First-principles data

Within linear response in r2SCAN, MgKB4 [P6/mmm] (spin-orbit: if heavy) is found to have a λ of 0.80.

Within linear response in r2SCAN, magnesium diboride [Cmmm] is found to have a λ of 0.49. As measured, MgB2 (P6/mmm) has an electron–phonon coupling constant of 0.89 (polycrystal, 87.7% dense, by McMillan's formula, McMillan formula with Tc = 39 K).